Computed values

Q: What does rigid-ion Morse (force field) give for TiGeO4 in I-4m2?
A: The volume is 11 Å³ per atom.

Q: What does DFT (LDA) give for PtZrHf2 in P4/mmm?
A: The volume is 19 Å³ per atom.

Q: What does DFT (r2SCAN) give for KLi2P in R-3m?
A: The volume is 22 Å³ per atom.

Task: estimate the HISS result for Al3Pt4La in R-3m.
Answer: volume 18 Å³ per atom

Task: estimate the DFT (r2SCAN) result for CsCl-type PdCa.
Answer: volume 22 Å³ per atom

Q: What does SG4 give for Zr4AgGa in I422?
A: The volume is 20 Å³ per atom.

Task: estimate the SCAN+rVV10 result for NaLiSe in P42/mmc.
Answer: volume 22 Å³ per atom

Task: estimate the AM05 result for L12 Pt3Mn (+2% biaxial strain in the (111) plane).
Answer: volume 15 Å³ per atom
When unstrained Pt3Mn (Pm-3m) is measured, the volume is 14.80 Å³/atom (diffraction).

Q: What does DFT (PBEsol) give for Ru2SrSiP in I4mm (remark: doubtful: it relaxed to a cell whose proportions differ from the given one's by over 8%)?
A: The volume is 17 Å³ per atom.

Task: estimate the PET-OMAD-S (machine-learned potential) result for Ga2SiTe in I-42d (-1% uniaxial strain along [001]).
Answer: volume 25 Å³ per atom

Task: estimate the DFT (PBEsol) result for ZnHg5Se2Te4 in P3m1.
Answer: volume 31 Å³ per atom

Q: What does TM give for Pt2Ta in Immm?
A: The volume is 16 Å³ per atom.
In the lab, Pt2Ta (Cmcm) shows a volume of 15.90 Å³/atom (diffraction).